DFT results

Formula  Symmetry  Case  Theory  Remark  Result  lab value
GaAlN2  P3m1, no. 156  +2% biaxial strain in the (0001) plane  HSE06@PBE  -  calculated bandgap energy 3.9 eV  -
Ga2Se2Te  -  2D sheet  rSCAN  -  near-Fermi-level density of states (DOS, window half-width ≈ 0.2 eV) 0.243 states/eV per atom  -
ScAl5N6  R32, no. 155  -  LDA  -  volume per atom 10 Å^3/atom  -
CuSnO2  -  2D sheet, +1.6% uniaxial strain in its plane, at right angles to a shortest lattice vector  GGA-PBEsol  -  mean nearest-neighbor separation 2.002 Å; thickness excluding van der Waals radii 1.509 Å; minimum first-shell distance around Cu 1.915 Å; distance from Cu to its farthest first-shell neighbor 1.951 Å; lateral strain ε_lat (in-plane) -0.715 %  -
CdCuS2  R3m  -  GGA-PBEsol  -  crystal density 4.856 g/cc; mean nearest-neighbor separation 2.338 Å; a 3.831 Å; lattice parameter c 38.76 Å; ⟨d⟩ from the Cu site to its 4 NNs 2.282 Å  -
CuNbO3  R-3c, no. 167  +2% biaxial strain in the (0001) plane  HSE06  -  calculated min. direct gap 1.410 eV  unstrained CuNbO3 (C2/m): smallest direct gap = 2.09 eV (powder, diffuse reflectance)
CoGe2TeO6  Fm-3m, no. 225  -  revTPSS  -  near-Fermi-level density of states (DOS, window half-width ≈ 0.2 eV) 0.581 states/eV per atom; spin polarization around the Fermi energy -97.74 %; largest atomic spin magnetic moment 2.513 Bohr magnetons  -
W3MoSe12  P4mm, no. 99  -  GGA-PBEsol  -  volume per atom 32 Å^3/atom  -
InSb3S6  R3m, no. 160  +6.75% shear strain between [11-20] and [1-100]  PBE+D3(BJ)  -  effective mass of electrons 0.25 m_e  -
MgCd2ZnO4  P3m1, no. 156  -  PBE0  -  calculated min. direct gap 2.228 eV  -
LiCu3Al4O8  C2, no. 5  -  MACE-MPA-0 (machine-learned potential)  -  volume per atom 12 Å^3/atom  -
ZrTi2N3  P-3m1, no. 164  +1.5% uniaxial strain along [0001]  GGA-PBE  -  volume per atom 11 Å^3/atom  -
sperrylite (platinum diarsenide)  -  -  HSE03  -  calculated min. direct gap 1.192 eV  -
HgSn2  Fm-3m, no. 225  -  GGA-PBEsol  -  volume per atom 28 Å^3/atom  -
CoAg  Cmmm, no. 65  -  SevenNet-l3i5 (machine-learned potential)  without LO-TO splitting  highest optical phonon frequency at Γ 225 1/cm  -
CsCl-type AlRh  -  -  GGA-PBEsol  -  volume per atom 13 Å^3/atom  -